DFT results

Compound	Symmetry	System	Method	Remark	Result	measured
OsCoBa2O6	I4/mmm, No. 139	-	DFT (LDA)	not the ground state	magnetic moment 0.39 μB/atom	-
TaSr2O4	I4/mmm, No. 139	under uniaxial strain of +3% in the [100] direction	MS2	-	density of states within about 0.2 eV of the Fermi level 0.365 states/eV per atom	-
FeWV6	Amm2, No. 38	-	DFT (r2SCAN)	-	volume 13.1 Å³/atom	-
BiTaNa2O6	R3, No. 146	-	MACE-MPA-0 (machine-learned potential)	-	formation energy -2.00 eV/atom	-
TiPd2	I4/mmm	at 20 GPa	PBEsol+DMFT	-	largest lasting moment of a d shell in the paramagnet 0.094 μB; largest instantaneous moment of a d shell 1.592 μB; mass enhancement of the quasiparticles 1.098	-
L1₂-ordered AgPt3	-	under uniaxial strain of +0.75% in the [111] direction	DFT (r2SCAN)	-	lattice constant a 3.976 Å; density 18.31 g/cm³; mean distance to the nearest neighbour 2.802 Å; shortest distance from Ag to its first shell of neighbours 2.802 Å; longest distance from Ag to its first shell of neighbours 2.821 Å; mean transverse strain -0.246 %	unstrained AgPt3 (AuCu3 I type (L1_2), Pm-3m): a = 3.9 Å
Bi2Ba3S7	I4/mmm, No. 139	-	DFT (r2SCAN)	-	formation energy -1.25 eV/atom	-
Cu4Al3	R3	-	DFT-PBEsol	-	volume 12.7 Å³/atom	-
Cd2Hg2Te3S	P1	-3% uniaxial strain along [001], other dimensions held	HSE03	-	calculated smallest direct gap 0.604 eV	-
NiCa2O4	I4/mmm, No. 139	FM spin arrangement	mBEEF	-	density of states within about 0.4 eV of the Fermi level 0.578 states/eV per atom; largest spin moment on one atom 0.330 μB	-
cesium lead bromide (CsPbBr3)	P4/mbm, No. 127	(001) biaxial strain, ε_∥ = +2.4%, ε_⊥ = 0	BEEF-vdW	-	hole mass (harmonic mean over directions) 0.253 m_e	unstrained CsPbBr3 (Pnma): hole mass = 0.26 m_e (angle-resolved photoelectron spectroscopy)
C24H14N2O2S2	P21/c	-	HSE06+D3	-	lattice constant a 6.659 Å; lattice constant b 4.792 Å; lattice constant c 28.79 Å; density 1.543 g/cm³; mean distance to the nearest neighbour 1.184 Å; β of the conventional cell 92.13 °	a = 6.732, b = 4.781, c = 28.098 Å (single crystal, 100 K, synchrotron single-crystal X-ray diffraction, on the paper's own axes)
C4H10N2O4	Pccn, No. 56	(010) plane strained biaxially by -2%	rVV10	doubtful	hole mass (harmonic mean over directions) 5.309 m_e	-
SrCuSi2	Cmcm	-	DFT (r2SCAN)	-	density of states within about 0.2 eV of the Fermi level 0.319 states/eV per atom	-
InLaH6	R-3m, No. 166	-	DFT (r2SCAN)	-	density of states within about 0.2 eV of the Fermi level 0.078 states/eV per atom	-
NiPtRu4	Pm, No. 6	-	DFT-PBEsol	-	density of states within about 0.4 eV of the Fermi level 1.162 states/eV per atom	-